Computed values

Formula & Space group & System & Theory & Remark & Result & measured \\
\hline
ordered Mg0.25Hg0.75S & P-43m & temperature: 300 & Boltzmann equation in the hybrid HSE06 & - & mean lattice thermal conductivity at 300 K by the Boltzmann equation in HSE06 1.25 W/(m K); lattice thermal conductivity in its worst direction at 300 K by the Boltzmann equation in HSE06 1.25 W/(m K); ratio of the best direction's lattice thermal conductivity to the worst's at 300 K by the Boltzmann equation in HSE06 1.00; mean width of the phonons, as a share of their frequency, at 300 K by the Boltzmann equation in HSE06 4.52 %; share of the lattice thermal conductivity that is tunnelling between modes at 300 K by the Boltzmann equation in HSE06 13.02 % & - \\
2H-gallium(II) sulfide & - & temperature: 300 & Boltzmann equation in the hybrid HSE06+D3 & - & mean lattice thermal conductivity at 300 K by the Boltzmann equation in HSE06 29.19 W/(m K); lattice thermal conductivity in its worst direction at 300 K by the Boltzmann equation in HSE06 4.39 W/(m K); ratio of the best direction's lattice thermal conductivity to the worst's at 300 K by the Boltzmann equation in HSE06 9.48; mean width of the phonons, as a share of their frequency, at 300 K by the Boltzmann equation in HSE06 0.50 %; share of the lattice thermal conductivity that is tunnelling between modes at 300 K by the Boltzmann equation in HSE06 0.00 % & thermal conductivity 10 W/(m K) (single crystal, in the basal plane, 295 K, steady-state heat flow) \\
MnTiO3 (manganese titanate) & R3c & temperature: 300 & Boltzmann equation in the hybrid HSE06 & without scattering by spins & mean lattice thermal conductivity at 300 K by the Boltzmann equation in HSE06 6.63 W/(m K); lattice thermal conductivity in its worst direction at 300 K by the Boltzmann equation in HSE06 6.44 W/(m K); ratio of the best direction's lattice thermal conductivity to the worst's at 300 K by the Boltzmann equation in HSE06 1.04 & - \\
ordered Hg0.2Cd0.8S & R3m & temperature: 300 & Boltzmann equation in the hybrid HSE06 & - & mean lattice thermal conductivity at 300 K by the Boltzmann equation in HSE06 4.26 W/(m K); lattice thermal conductivity in its worst direction at 300 K by the Boltzmann equation in HSE06 2.59 W/(m K); ratio of the best direction's lattice thermal conductivity to the worst's at 300 K by the Boltzmann equation in HSE06 1.97; mean width of the phonons, as a share of their frequency, at 300 K by the Boltzmann equation in HSE06 1.75 %; share of the lattice thermal conductivity that is tunnelling between modes at 300 K by the Boltzmann equation in HSE06 2.80 % & - \\
rhombohedral perovskite lanthanum aluminate & - & temperature: 300 & Boltzmann equation in the hybrid HSE06 & - & mean lattice thermal conductivity at 300 K by the Boltzmann equation in HSE06 8.96 W/(m K); lattice thermal conductivity in its worst direction at 300 K by the Boltzmann equation in HSE06 8.07 W/(m K); ratio of the best direction's lattice thermal conductivity to the worst's at 300 K by the Boltzmann equation in HSE06 1.33; mean width of the phonons, as a share of their frequency, at 300 K by the Boltzmann equation in HSE06 2.20 %; share of the lattice thermal conductivity that is tunnelling between modes at 300 K by the Boltzmann equation in HSE06 8.00 % & thermal conductivity 0.32 W/(cm K) (single crystal, substrate at superconducting YBCO bolometer operating temperature) \\
Mg4ZnS5 & R3m & temperature: 300 & Boltzmann equation in the hybrid HSE06 & - & mean lattice thermal conductivity at 300 K by the Boltzmann equation in HSE06 17.03 W/(m K); lattice thermal conductivity in its worst direction at 300 K by the Boltzmann equation in HSE06 10.37 W/(m K); ratio of the best direction's lattice thermal conductivity to the worst's at 300 K by the Boltzmann equation in HSE06 1.96; mean width of the phonons, as a share of their frequency, at 300 K by the Boltzmann equation in HSE06 0.90 %; share of the lattice thermal conductivity that is tunnelling between modes at 300 K by the Boltzmann equation in HSE06 1.19 % & - \\
GaInSe4Zn & I-4 & temperature: 300 & Boltzmann equation in the hybrid HSE06 & - & mean lattice thermal conductivity at 300 K by the Boltzmann equation in HSE06 6.53 W/(m K); lattice thermal conductivity in its worst direction at 300 K by the Boltzmann equation in HSE06 6.29 W/(m K); ratio of the best direction's lattice thermal conductivity to the worst's at 300 K by the Boltzmann equation in HSE06 1.11; mean width of the phonons, as a share of their frequency, at 300 K by the Boltzmann equation in HSE06 0.81 %; share of the lattice thermal conductivity that is tunnelling between modes at 300 K by the Boltzmann equation in HSE06 0.80 % & - \\
Ag2GaInO4 & P2/m & temperature: 300 & Boltzmann equation in the hybrid HSE06 & - & mean lattice thermal conductivity at 300 K by the Boltzmann equation in HSE06 13.88 W/(m K); lattice thermal conductivity in its worst direction at 300 K by the Boltzmann equation in HSE06 9.17 W/(m K); ratio of the best direction's lattice thermal conductivity to the worst's at 300 K by the Boltzmann equation in HSE06 2.36; mean width of the phonons, as a share of their frequency, in HSE06 at 300 K 2.1 %; share of the lattice thermal conductivity that is tunnelling between modes in HSE06 at 300 K 1.84 % & - \\
Cd2Sn2Sb3As & C2 & temperature: 300 & Boltzmann equation in the hybrid HSE06 & without scattering by electrons & mean lattice thermal conductivity at 300 K by the Boltzmann equation in HSE06 5.43 W/(m K); lattice thermal conductivity in its worst direction at 300 K by the Boltzmann equation in HSE06 5.23 W/(m K); ratio of the best direction's lattice thermal conductivity to the worst's at 300 K by the Boltzmann equation in HSE06 1.08 & - \\
La2MnTiO6 & P21/c & temperature: 300 & Boltzmann equation in the hybrid HSE06 & without scattering by spins & mean lattice thermal conductivity at 300 K by the Boltzmann equation in HSE06 3.35 W/(m K); lattice thermal conductivity in its worst direction at 300 K by the Boltzmann equation in HSE06 2.75 W/(m K); ratio of the best direction's lattice thermal conductivity to the worst's at 300 K by the Boltzmann equation in HSE06 1.35 & - \\
LuSe2 & C2/m & temperature: 300 & Boltzmann equation in the hybrid HSE06 & - & mean lattice thermal conductivity at 300 K by the Boltzmann equation in HSE06 3.84 W/(m K); lattice thermal conductivity in its worst direction at 300 K by the Boltzmann equation in HSE06 1.39 W/(m K); ratio of the best direction's lattice thermal conductivity to the worst's at 300 K by the Boltzmann equation in HSE06 3.89; mean width of the phonons, as a share of their frequency, at 300 K by the Boltzmann equation in HSE06 1.60 %; share of the lattice thermal conductivity that is tunnelling between modes at 300 K by the Boltzmann equation in HSE06 1.96 % & - \\
ScSe2 & C2/m & temperature: 300 & Boltzmann equation in the hybrid HSE06 & - & mean lattice thermal conductivity at 300 K by the Boltzmann equation in HSE06 5.91 W/(m K); lattice thermal conductivity in its worst direction at 300 K by the Boltzmann equation in HSE06 2.68 W/(m K); ratio of the best direction's lattice thermal conductivity to the worst's at 300 K by the Boltzmann equation in HSE06 3.04; mean width of the phonons, as a share of their frequency, at 300 K by the Boltzmann equation in HSE06 1.54 %; share of the lattice thermal conductivity that is tunnelling between modes at 300 K by the Boltzmann equation in HSE06 2.10 % & - \\
HgCdO2 & C2/m & temperature: 300 & Boltzmann equation in the hybrid HSE06 & relaxed again into space group R-3m & mean lattice thermal conductivity at 300 K by the Boltzmann equation in HSE06 8.95 W/(m K); lattice thermal conductivity in its worst direction at 300 K by the Boltzmann equation in HSE06 7.22 W/(m K); ratio of the best direction's lattice thermal conductivity to the worst's at 300 K by the Boltzmann equation in HSE06 1.72; mean width of the phonons, as a share of their frequency, at 300 K by the Boltzmann equation in HSE06 3.37 %; share of the lattice thermal conductivity that is tunnelling between modes at 300 K by the Boltzmann equation in HSE06 1.73 % & - \\
MnWO4 (manganese tungstate) & P2/c & temperature: 300 & Boltzmann equation in the hybrid HSE06 & without scattering by spins & mean lattice thermal conductivity at 300 K by the Boltzmann equation in HSE06 4.39 W/(m K); lattice thermal conductivity in its worst direction at 300 K by the Boltzmann equation in HSE06 2.67 W/(m K); ratio of the best direction's lattice thermal conductivity to the worst's at 300 K by the Boltzmann equation in HSE06 2.40 & - \\
O9Rb2Si3Ti & P63/m & temperature: 300 & Boltzmann equation in the hybrid HSE06 & - & mean lattice thermal conductivity at 300 K by the Boltzmann equation in HSE06 2.57 W/(m K); lattice thermal conductivity in its worst direction at 300 K by the Boltzmann equation in HSE06 2.23 W/(m K); ratio of the best direction's lattice thermal conductivity to the worst's at 300 K by the Boltzmann equation in HSE06 1.46; mean width of the phonons, as a share of their frequency, at 300 K by the Boltzmann equation in HSE06 2.40 %; share of the lattice thermal conductivity that is tunnelling between modes at 300 K by the Boltzmann equation in HSE06 21.78 % & - \\
SSeSi & P21/c & temperature: 300 & Boltzmann equation in the hybrid HSE06+D3 & - & mean lattice thermal conductivity at 300 K by the Boltzmann equation in HSE06 3.50 W/(m K); lattice thermal conductivity in its worst direction at 300 K by the Boltzmann equation in HSE06 1.03 W/(m K); ratio of the best direction's lattice thermal conductivity to the worst's at 300 K by the Boltzmann equation in HSE06 6.12; mean width of the phonons, as a share of their frequency, at 300 K by the Boltzmann equation in HSE06 0.92 %; share of the lattice thermal conductivity that is tunnelling between modes at 300 K by the Boltzmann equation in HSE06 2.03 % & - \\